Computed values

Crystal & Symmetry & System & measured & Theory & Remark & Result \\
\hline
cotunnite-type magnesium dihydride & - & - & - & PBE0@PBE & - & computed bandgap 3.47 eV \\
Sn$_{2}$CGe & R3m, No. 160 & [1-100] axis strained uniaxially by +1% & - & DFT-PBEsol & - & V/N 21.9 A^3/atom \\
Th$_{5}$Sn$_{3}$ & P6$_{3}$/mcm, No. 193 & - & - & DFT-PBEsol & - & K$_{0}$ 77 GPa \\
fluorite-type tin(IV) oxide & - & in the ZrO$_{2}$ lattice & unstrained SnO2 (P42/mnm): Poisson's ratio = 0.29 (single crystal, Voigt-Reuss-Hill average of ultrasonic elastic constants) & DFT (r2SCAN) & - & Poisson's ratio ν$_{H}$ in the Hill approximation 0.366 \\
NbSeTe & P3m1, No. 156 & under biaxial strain of +2.25% in the (0001) plane & - & PBE+D3(BJ) & - & strain-induced change in total energy 10.87 meV atom⁻¹; average in-plane normal stress (+ tensile, − compressive) 3.372 GPa \\
ZrSi$_{5}$Ge$_{6}$ & C2, No. 5 & - & - & DFT-PBEsol & - & calculated density 4.104 g/cm^3; average nearest-neighbour interatomic distance 2.418 Å; lattice parameter along the a axis 12.66 Å; lattice parameter b 5.701 Å; lattice constant c 7.872 Å; conventional-cell β 108.1 degrees \\
Ba$_{2}$LaAg$_{3}$O$_{6}$ & P4/mmm, No. 123 & - & - & PW91 & doubtful: it includes the strain energy of another functional's geometry & E$_{f}$ -1.62 eV/atom \\
ordered AlP$_{0.5}$Sb$_{0.5}$ & R3m, No. 160 & under biaxial strain of -1.5% in the (10-10) plane & - & hybrid DFT (HSE06) & - & computed bandgap 0.98 eV \\
CaSnSe$_{2}$ & R-3m, No. 166 & (11-20) plane strained biaxially by +2.25%, remaining dimensions unchanged & - & mBJ & - & computed direct gap E$_{g}$,dir 1.672 eV \\
ordered MoS$_{0.5}$Se$_{1.5}$ & - & 2D sheet, in-plane uniaxial ε = +2%, ⊥ shortest lattice translation & - & DFT-PBEsol & - & lattice parameter along the a axis 3.221 Å; lattice parameter b 5.710 Å; average nearest-neighbour interatomic distance 2.456 Å; height difference Δz between the highest and lowest atoms 3.360 Å; minimum first-shell coordination distance d$_{min}$ of Se 2.510 Å; distance from selenium to the furthest atom in its first coordination sphere 2.538 Å \\
ScCuTe2 & P3m1 & +1% uniaxial strain along [11-20] & - & PET-OMat-S+D3(BJ) (machine-learned potential) & - & V/N 25.1 A^3/atom \\
SnSSe & P2/m, No. 10 & [001] axis strained uniaxially by +3% & - & PBE+D3 & without LO-TO splitting & ω$_{max}$(Γ) 290 cm-1 \\
Mn$_{2}$Fe$_{3}$Co$_{3}$ & Pmm2, No. 25 & [100] axis strained uniaxially by +2.4% & - & DFT-PBEsol & doubtful & magnetic moment per atom 0.35 μ_B/atom \\
CsCu2Br3 & Cmcm & - & volume = 29.52 Å³/atom (diffraction) & DFT (r2SCAN) & - & V/N 30.2 A^3/atom \\
ordered InP$_{0.2}$As$_{0.8}$ & Cm, No. 8 & - & - & DFT (r2SCAN) & - & average In-site bond length (4 nearest neighbors) 2.627 Å \\
Pb$_{2}$ZrSnO$_{6}$ & P4mm, No. 99 & - & - & MACE-MPA-0 (machine-learned potential) & without LO-TO splitting & ω$_{max}$(Γ) 695 cm-1 \\
protoenstatite (magnesium metasilicate) & - & under biaxial strain of +2.4% in the (001) plane & - & DFT (LDA) & - & hole conductivity effective mass (directional harmonic mean) 2.442 mₑ; strain-induced change in total energy 8.637 meV atom⁻¹; average in-plane normal stress (+ tensile, − compressive) 5.572 GPa \\
PrVP & Pnma & - & - & DFT-PBE & - & E$_{f}$ -0.77 eV/atom \\
ordered In$_{0.5}$Al$_{0.5}$P & R-3m, No. 166 & - & - & DFT-PBE & - & electronic density of states near the Fermi level (within about 0.2 eV) 0.493 states/eV per atom; ⟨v$_{F}$⟩ 5.619 10⁵ m/s \\
WMoTe4 & - & sheet & - & RPBE & - & computed bandgap 0.98 eV \\
BaMn$_{2}$SnO$_{6}$ & P4/mmm, No. 123 & at 1.5 GPa & - & DFT-PBEsol & - & magnetic moment per atom 0.60 μ_B/atom \\
TiZr$_{5}$N$_{6}$ & P-6m2, No. 187 & - & - & SCAN & doubtful: it includes the strain energy of another functional's geometry & E$_{f}$ -1.91 eV/atom \\
Sc$_{3}$In$_{2}$AlN$_{6}$ & C2/m, No. 12 & under biaxial strain of -0.8% in the (001) plane & - & MACE-MPA-0+D3(BJ) (machine-learned potential) & - & V/N 11.1 A^3/atom \\
Mg$_{2}$CdZn$_{3}$O$_{6}$ & P3m1, No. 156 & - & - & MACE-MPA-0 (machine-learned potential) & without LO-TO splitting & ω$_{max}$(Γ) 558 cm-1 \\
BeGeSb$_{2}$ & R3m, No. 160 & - & - & DFT-PBE & - & V/N 26.1 A^3/atom \\
PbGeCTe & - & 2D sheet, strained -2% along both in-plane axes & - & DFT-PBEsol & - & strain-induced change in total energy 16.02 meV atom⁻¹; mean in-plane 2D stress (positive = tensile) -5.634 N/m \\
ordered Zr$_{0.25}$Ti$_{0.75}$O$_{2}$ & P2, No. 3 & [001] axis strained uniaxially by -1.6% & - & DFT-PBEsol & doubtful & electron band mass 3.78 mₑ \\
AgIn$_{2}$ & R3m, No. 160 & at 1.5 GPa & - & DFT-PBE & - & relative volume change -3.229 % \\
ordered Hg$_{0.5}$Zn$_{0.5}$S & P3m1, No. 156 & - & - & Stillinger-Weber (force field) & - & C$_{44}$ 22.92 GPa; Poisson's ratio ν$_{H}$ in the Hill approximation 0.354; longitudinal sound speed in the polycrystalline material 4.498 km s⁻¹; shear sound speed (polycrystalline) 2.139 km s⁻¹; elastic Debye temperature θ$_{D}$ 254.5 K \\
CoAgCu$_{2}$ & Pmm2, No. 25 & [001] axis strained uniaxially by +1.6% & - & r2SCAN+rVV10 & - & computed bandgap 0.00 eV \\
ordered Sc$_{0.5}$Ga$_{0.5}$N & P4/mmm, No. 123 & in the ScInN$_{2}$ lattice & - & PET-OMat-S (machine-learned potential) & - & K$_{0}$ 105 GPa \\
LuGdIn$_{2}$ & Fm-3m, No. 225 & - & - & MACE-MPA-0 (machine-learned potential) & - & min. optical phonon freq. at Γ (imag. as negative) 73.70 cm-1 \\